Crystal; Symmetry; System; Theory; Result; expt.
montroydite (HgO); Pnma; -0.8% biaxial strain in the (010) plane; ωB97X; computed smallest direct gap 7.949 eV; -
orthorhombic GaIn4Sb6Sc; Pmm2; -; rSCAN; electron effective mass 0.07 m_e; -
orthorhombic AlCa2Ni2; Immm; -; r2SCAN; formation energy -0.29 eV/atom; -
monoclinic C10H9NO2; P2_1; P = 2 GPa; r²SCAN+D3(BJ); volume 8.4 Å³/atom; C10H9NO2 (P21) at ambient pressure: volume = 9.85 Å³/atom (294 K, diffraction)
SnSSe; Pm; -; rev-vdW-DF2; volume 24.9 Å³/atom; -
Li2HgSiS2Se2; C2; -; r2SCAN; computed band gap 2.54 eV; -
orthorhombic KLaO6Ti2; Amm2; -; SCAN; volume 11.9 Å³/atom; -
rhombohedral Pt3Te2; R32; +0.75% (11-20) biaxial strain; r2SCAN; "lattice constant c 8.138 Å; density 13.02 g/cm³; mean distance to the nearest neighbour 2.654 Å; shortest distance from Te to its first shell of neighbours 2.654 Å; longest distance from Te to its first shell of neighbours 2.730 Å; strain normal to the (11-20) plane -0.757 %"; -